Calculated properties

When LiF (space group Fm-3m) (+1% biaxial strain in the (111) plane) is calculated with GW (G0W0@LDA), the calculated smallest direct gap is 13.86 eV. When unstrained LiF (Fm-3m) is measured, the band gap is 14.2 eV. When lonsdaleite elemental silicon (+1% equibiaxial strain in (0001)) is calculated with SCC-DFTB (tight binding), the calculated smallest direct gap is 1.138 eV. As measured, unstrained Si (Fd-3m) has a smallest direct gap of 3.4 eV (300 K). When InAlP2 (space group P3m1) (-4.5% biaxial strain in the (0001) plane) is calculated with B3LYP, the calculated smallest direct gap is 2.532 eV. Measurements on Al0.5In0.5P (alloy, F-43m) find a smallest direct gap of 2.69 eV (film, 5 K). We ran PBE+D3 on 1T-stannic sulfide (+2% equibiaxial strain in (0001)) and found that its calculated smallest direct gap is 0.836 eV. Experimentally, unstrained SnS2 (P-3m1) has a smallest direct gap of 2.88 eV (optical measurement). When moissanite-6H (carborundum) (P63mc starting geometry) is calculated with LDA (VWN), the calculated smallest direct gap is 3.084 eV. As measured, SiC (3C, F-43m) has a smallest direct gap of 6.0 eV (298 K). When trigonal YGaN2 (space group P3m1) (-1% equibiaxial strain in (0001)) is calculated with GGA-PBE, the calculated smallest direct gap is 1.250 eV. We ran HSE on half-Heusler ScPtSb (space group F-43m) and found that its calculated smallest direct gap is 1.480 eV. When cristobalite-type boron orthophosphate is calculated with GGA-PBE, the calculated smallest direct gap is 7.839 eV. When NaCl-type rubidium iodide is calculated with PBE+D3(BJ), the calculated smallest direct gap is 3.753 eV. In experiments on it, the band gap is 6.1 eV (rocksalt). When cubic zinc monoselenide (uniaxial strain ∥ [111]: +2%) is calculated with r²SCAN, the calculated smallest direct gap is 1.768 eV. As measured, unstrained ZnSe (zincblende, F-43m) has a band gap of 2.7 eV (298 K). When cubic caesium auride (CsAu) (space group Pm-3m) is calculated with RPBE+D3, the calculated smallest direct gap is 2.100 eV. We ran HSE06@PBE on wurtzite beryllium monoxide (space group P63mc) (under an applied pressure of 6 GPa) and found that its calculated smallest direct gap is 9.808 eV. Experimentally, BeO (wurtzite, P63mc) at ambient pressure has a band gap of 10.6 eV.